## AlB2P3 (space group P3m1), +0.75% uniaxial strain along [0001]
HSEsol results
calculated minimum direct energy gap: 2.167 eV

## monoclinic Ba2BiTaO6, +1% uniaxial strain parallel to [001]
HSEsol results
calculated minimum direct energy gap: 3.449 eV
experimental value: Ba2BiTaO6 (R-3): band gap 3.2 eV (film, 40 nm, optical absorption)